Simulation summary

- Mg2Ge2Sb3P (space group C2): HSE06 calculated direct band gap 1.18 eV
- iron(III) antimonate (space group I41md, #109), temperature: 300: r2SCAN+U relative weight of four-phonon processes in the scattering of heat-conducting phonons at 300 K (r2SCAN+U Boltzmann transport) 2.9 %, phonon mean free path at 50% cumulative lattice thermal conductivity at 300 K (BTE, r2SCAN+U) 74.0 nm
- Mg2NF (space group I41/amd, #141): HSE06 calculated band gap 3.6 eV
- AlK3O3 (space group C2/m, #12): r2SCAN magnetic moment 0.0 μ_B/atom
- Zr3Hg (space group Pm-3n): r2SCAN average volume per atom 22 Å^3/atom [expt.: volume = 21.48 Å³/atom (diffraction)]
- CuYSb2(101) surface (space group P4/nmm, #129): r2SCAN γ_surf 0.8 J m⁻²
- Cr3Si (space group Pm-3n): r2SCAN theoretical density 6.67 g/cm^3, decomposition energy (negative if stable) -17 meV atom⁻¹, E_coh 3.94 eV per atom, Fermi-level density of states 0.58 per eV per atom [expt.: density = 6.46 g/cm³ (X-ray density)]
- MgMoN2 (space group P63/mmc): r2SCAN static k value 15